{"compound": "LiCaN", "space_group": "Pnma, orthorhombic", "system": "neutral Ca antisite on the Li site, supercell size: 24 atoms, reference: pure elements", "method": "PET-OMat-S (machine-learned potential)", "formation energy [eV]": 1.41}
{"compound": "BiSb3Te6", "space_group": "Pm", "system": "sheet, 2 layers", "method": "PBE+D3(BJ)", "IP [eV]": 4.72}
{"compound": "Ti", "space_group": "Cmmm, orthorhombic", "system": "substitutional Sc (14-fold site), (10-10)-oriented, in-plane biaxial strain of +3%, 1 of 36 sites doped", "method": "r2SCAN meta-GGA", "substitution energy [eV]": 0.08}
{"compound": "pyrite-type OsS2", "space_group": "Pa-3", "system": "Cl substituting for S, 1 in 32", "method": "DFT (PBEsol)", "substitution energy [eV]": 1.25}
{"compound": "HfZr2TaS8", "space_group": "P2, monoclinic", "system": "free-standing 2D crystal, 2-layer slab", "method": "PBE+D3(BJ)", "density of electronic states g(E) within roughly 0.2 eV on either side of the Fermi level [states/eV per atom]": 0.336}
{"compound": "TiTaAl6", "space_group": "P4/mmm", "system": "Si substituting for Al (next to 8 Al, 2 Ta and 2 Ti), 1 in 24", "method": "r2SCAN meta-GGA", "density of electronic states g(E) within roughly 0.4 eV on either side of the Fermi level [states/eV per atom]": 0.261}
{"compound": "altaite (PbTe)", "expt.": "longitudinal speed of sound = 2900 m/s (NaCl type), transverse speed of sound = 1600 m/s, or 1.6 km/s (NaCl type), Debye temperature = 125 K (cubic, single crystal)", "method": "PET-OMAD-S (machine-learned potential)", "isotropic aggregate VP [km/s]": 2.816, "polycrystalline transverse sound velocity [km/s]": 1.543, "Debye temperature from elastic constants [K]": 159.0}
{"compound": "HfSeTe", "system": "neutral Hf vacancy in a sheet, under +4.8% of biaxial strain in its plane, 36-atom cell", "method": "DFT (PBE)", "work function Φ [eV]": 5.52}
{"compound": "Sn2BiSb3Te8", "space_group": "Cm, monoclinic", "method": "rev-vdW-DF2", "cell length a [Å]": 27.80, "cell parameter along the b axis [Å]": 4.387, "lattice constant c [Å]": 7.607, "ρ_calc [g/cc]": 6.588, "average nearest-neighbor distance [Å]": 3.082, "∠(a, c) of the conventional cell [deg]": 95.32}
{"compound": "BaTi2As2O", "space_group": "P4/mmm, tetragonal", "method": "DFT (PBE)", "density of electronic states g(E) within roughly 0.4 eV on either side of the Fermi level [states/eV per atom]": 0.607}
{"compound": "ordered Sn0.125Si0.875", "space_group": "P-43m, cubic", "method": "HSE06@PBE", "calculated widest band gap in the vicinity of the Fermi level [eV]": 0.719, "calculated occupied-unoccupied gap [eV]": 0.719}
{"compound": "hexagonal close-packed Zn", "expt.": "volume = 15.21 Å³/atom (diffraction)", "method": "SevenNet-0 (machine-learned potential)", "cell volume per atom [Å³ per atom]": 15.5}
{"compound": "WSSe", "system": "neutral S vacancy defect in a sheet, supercell size: 36 atoms, reference: pure elements", "method": "DFT (PBEsol)", "remark": "doubtful: it includes the strain energy of another functional's geometry", "formation energy [eV]": 3.68}
{"compound": "YAuGe (11-20) surface", "space_group": "P6_3mc, hexagonal", "system": "film thickness 4.5 Å", "method": "PET-OMAD-S (machine-learned potential)", "γ_surf [J/m2]": 1.34}
{"compound": "AgBiCr2O8", "space_group": "I-4", "expt.": "volume = 12.94 Å³/atom (diffraction)", "method": "MACE-MPA-0 (machine-learned potential)", "cell volume per atom [Å³ per atom]": 13.3}
{"compound": "WC-type TaN", "system": "Se incorporated on the N sublattice, on 1 of 18 sublattice sites", "method": "r2SCAN meta-GGA", "cell length a [Å]": 2.970, "lattice constant c [Å]": 2.918, "avg. dopant–NN distance (6 neighbors) [Å]": 2.391, "volume change per atom [%]": 3.518}
{"compound": "β-Sn (100) surface", "space_group": "I4_1/amd, tetragonal", "system": "film thickness 11.9 Å", "expt.": "Sn (I41/amd): mean surface energy = 0.68 J/m² (solid at melting point)", "method": "revPBE", "remark": "doubtful: it includes the strain energy of another functional's geometry", "γ_surf [J/m2]": 0.32}
{"compound": "LaCu2Ge2 (100) surface", "space_group": "I4/mmm, tetragonal", "system": "film thickness 6.4 Å", "method": "r2SCAN+rVV10", "work function Φ [eV]": 4.04}
{"compound": "zinc-blende BeS (110) surface", "space_group": "F-43m, cubic", "system": "film thickness 5.2 Å", "method": "r2SCAN meta-GGA", "IP [eV]": 6.76}
{"compound": "Pb6Zr3Ti3O17Cl", "space_group": "Cm, monoclinic", "method": "PBEsol+U", "remark": "doubtful", "maximum site-projected spin moment [μB]": 0.003}
{"compound": "rock-salt TiC", "space_group": "Fm-3m", "system": "(110) surface, 6.1 Å film", "expt.": "work function = 3.7 eV ((110) face)", "method": "vdW-DF2", "work function Φ [eV]": 3.75}
{"compound": "ordered GaP0.4As0.6", "space_group": "Imm2, orthorhombic", "method": "DFT-LDA", "electron band mass [m₀]": 0.05}
{"compound": "C", "space_group": "Ia-3", "system": "(001) surface, 4.5 Å film, hydrogen-capped", "method": "r2SCAN meta-GGA", "slab thickness between the outermost non-H nuclei [Å]": 2.972, "minimum interatomic distance excluding H atoms [Å]": 1.465}
{"compound": "KLaFeTaO6", "space_group": "P4mm", "system": "N substituting for O (site 1 of 4), 16.7% N", "method": "r2SCAN meta-GGA", "remark": "not the ground state", "density of electronic states g(E) within roughly 0.4 eV on either side of the Fermi level [states/eV per atom]": 0.142, "spin polarization near the Fermi level [%]": 23.88, "total magnetic moment per cell [μB]": 3.851, "maximum site-projected spin moment [μB]": 3.057}